Calculated properties

Ba₂N (space group R3̄m, #166), under 0.5 GPa pressure | PET-OMAD-S (machine-learned potential) | cell volume per atom: 31.7 Å^3/atom [expt.: Ba2N (R-3m) at ambient pressure: volume = 35.03 Å³/atom (293 K, diffraction)]
zinc-blende GaN (space group F-43m) | DFT-PBE | εs: 11.0 [expt.: static permittivity = 9.3 (zincblende)]